Computed values

GGA-PBEsol predicts that CsRb₂TlCl₆ (space group R3) has a volume of 36.5 A^3/atom. r²SCAN predicts that Ti₄NbCo (space group P4/mmm) has a volume of 16.0 A^3/atom. r2SCAN+SOC gives PbSiGe6 (space group I-4) (+2% biaxial strain in the (001) plane) a volume of 24.9 A^3/atom. GGA-PBEsol gives Ga₂AlAs₃ (space group I4̄m2) a volume of 22.8 A^3/atom. GGA-PBEsol predicts that SrRu₂Ge₂ (space group I4/mmm) has a volume of 18.7 A^3/atom. r²SCAN gives Cu₂ZnIn₂Se₄S (space group Cm) a volume of 23.5 A^3/atom. TM predicts that Ta₂AuGa (space group Cmm2) has a volume of 16.9 A^3/atom. HSE gives TiTa₅C₃ (space group R3) a volume of 13.6 A^3/atom. GGA-PBEsol gives TaPd₂Zn (space group P4/mmm) a volume of 14.7 A^3/atom. r2SCAN+SOC gives SrZnCdGeSi (space group C2) a volume of 21.5 A^3/atom. LDA gives InSn₇ (space group I4̄2m) a volume of 26.0 A^3/atom. GGA-PBEsol predicts that Au4Ge4Bi3Sb (space group P3m1) has a volume of 22.7 A^3/atom. In experiments on unstrained WS2 (P63/mmc), the volume is 17.68 Å³/atom (diffraction). optB88-vdW gives 2H-tungsten disulfide (space group P6₃/mmc) (under uniaxial strain of +3% in the [112̄0] direction) a volume of 18.7 A^3/atom. HSE06+D3(BJ) gives VBrCl (space group P3m1) (remark: not the ground state) a volume of 22.7 A^3/atom. MACE-MPA-0 (machine-learned potential) predicts that Si₅C₃ (space group R3m) (under uniaxial strain of +2% in the [0001] direction) has a volume of 12.3 A^3/atom. r2SCAN+D4 predicts that BaSrBiSbO₆ (space group Cm) has a volume of 15.2 A^3/atom. GGA-PBEsol predicts that LaNiAl₄Ge₂ (space group R3̄m) (under biaxial strain of -2% in the (0001) plane) has a volume of 18.6 A^3/atom. rev-vdW-DF2 predicts that Al₃N₂Sb (space group P3m1) has a volume of 15.8 A^3/atom. vdW-DF predicts that ScAl₃N₄ (space group R3m) (under biaxial strain of -0.75% in the (0001) plane) has a volume of 11.7 A^3/atom. HSE predicts that Mg6HgSe3Te4 (space group R3m) has a volume of 30.8 A^3/atom. LDA predicts that ScGaAlN3 (space group Imm2) has a volume of 9.5 A^3/atom. vdW-DF3-opt1 predicts that CaMg₂ZnBi₂N₆ (space group P1) has a volume of 15.1 A^3/atom. HSEsol predicts that Mg₅CdPt₄Au₂ (space group I4/mmm) has a volume of 16.0 A^3/atom. GGA-PBEsol gives B₂NP (space group I4̄2d) (under an applied pressure of 3 GPa) a volume of 8.4 A^3/atom.